Computed values

## tetragonal Fe₆AlGe (space group P4/mmm)
BEEF-vdW results
volume: 12 Å3/atom

## orthorhombic Sn₄SSe₂Te (space group Cmmm)
PBEsol results
remark: without LO-TO splitting
highest optical phonon frequency at Γ: 160 1/cm

## TiSiC2 (space group P-4m2)
LDA results
volume: 11 Å3/atom

## orthorhombic ZnMg₃SeTeS₂ (space group Pmm2)
r²SCAN results
Γ-point frequency of the computational cell's topmost phonon branch: 331.3 1/cm
enthalpy of mixing ΔH_mix from the Pmm2 end members ZnMg₃SeTe₃ and ZnMg₃SeS₃: 39.95 meV per atom

## cubic Hf₃SiO₈ (space group P-43m)
PBEsol results
remark: without LO-TO splitting
highest optical phonon frequency at Γ: 806 1/cm

## rhombohedral ScAl₂CNO (space group R-3m), uniaxial strain ε = -1.5% along [11-20]
r²SCAN results
lattice constant a: 3.222 angstrom
cell length c: 44.57 angstrom
ρ: 3.537 g/cm3
mean nearest-neighbour (NN) spacing: 1.963 angstrom
minimum distance from O to its nearest neighbors: 1.860 angstrom
distance from O to its farthest first-shell neighbor: 1.860 angstrom

## tetragonal ZrNi₆Al (space group P4/mmm), under biaxial strain of +3% in the (110) plane, other dimensions fixed
MACE-MPA-0 (machine-learned potential) results
remark: without LO-TO splitting
highest optical phonon frequency at Γ: 252 1/cm

## ilmenite-type ZnTiO3 (space group R-3)
r²SCAN results
ρ: 5.199 g/cm3
mean nearest-neighbour (NN) spacing: 1.900 angstrom
lattice constant a: 5.071 angstrom
cell length c: 13.87 angstrom
average distance from the Ti site to its 6 nearest neighbors: 1.979 angstrom
experiment: density = 5.16 g/cm³, a = 5.08, c = 13.933 Å (ilmenite)

## monoclinic Sr₂P₂O₇ (space group C2/m)
r²SCAN+D3(BJ) results
total (electronic + ionic) dielectric constant: 8
experiment: Sr2P2O7 (α, Pnma): static permittivity = 7.1 (ceramic, at microwave frequency)

## tetragonal Mg₂Y₃Lu (space group P4/mmm)
r²SCAN results
remark: without LO-TO splitting
highest optical phonon frequency at Γ: 225 1/cm

## tetragonal LaPtSi (space group I4₁md)
HSE06 results
lowest zone-centre optic mode frequency (negative when imaginary): 65.21 1/cm

## tetragonal SrCaHf₂N₄ (space group P4mm), (001) biaxial strain, ε = +1.6%
r²SCAN+D3(BJ) results
remark: without LO-TO splitting
highest optical phonon frequency at Γ: 773 1/cm

## orthorhombic Ga₃AsSb₂ (space group Pmm2)
r²SCAN results
volume: 27 Å3/atom

## monoclinic Mg₂CdC₃N₆ (space group C2/m)
HSEsol results
remark: doubtful: it includes the strain energy of another functional's geometry
enthalpy of mixing ΔH_mix from the R-3m end members MgCN₂ and CdCN₂: 5.345 meV per atom

## Zr2VAl3 (space group R-3m)
PET-OMat-S (machine-learned potential) results
volume: 18 Å3/atom

## rhombohedral SrSnTe₂ (space group R-3m)
LDA results
effective mass of electrons: 0.19 m0

## tetragonal LaYCuZn (space group P4mm), lattice fixed to that of LaYAuZn
r²SCAN results
basal-plane resistivity scaling figure of merit (ρ0λ): 12.32 10⁻¹⁶ Ω m²
ρλ along the c-axis: 19.65 10⁻¹⁶ Ω m²

## HgSnZn2Te4 (space group C2/m)
HSE06 results
density of states N(E) averaged over approximately EF ± 0.2 eV: 0.168 states/eV per atom
isotropic shear modulus μ (Hill approximation): 23.18 GPa
isotropic Young's modulus in the Voigt–Reuss–Hill (VRH) scheme: 60.64 GPa
Poisson's ratio from the Hill-averaged bulk and shear moduli: 0.308
speed of sound (longitudinal, polycrystalline): 3.333 km s⁻¹
isotropic aggregate VS: 1.756 km s⁻¹

## tetragonal AuPt₂Zn (space group I-4m2)
vdW-DF3-opt1 results
density of states N(E) averaged over approximately EF ± 0.2 eV: 0.556 states/eV per atom
Fermi velocity averaged over the Fermi surface: 4.497 10⁵ m/s

## rhombohedral SnAs₂Te₄ (space group R-3m)
r²SCAN+rVV10 results
lowest zone-centre optic mode frequency (negative when imaginary): -43.50 1/cm

## orthorhombic TaZr₃CN₃ (space group Pmm2)
AM05 results
volume: 12 Å3/atom

## monoclinic Li₂Tl₂SSe₃ (space group C2)
PBEsol results
compression modulus: 32 GPa

## NbRhSn half-Heusler
MS2 results
volume: 19 Å3/atom
experiment: volume = 19.21 Å³/atom (diffraction)

## tetragonal Na₂InGaTe₄ (space group I-4)
HISS results
calculated band-gap energy: 2.5 eV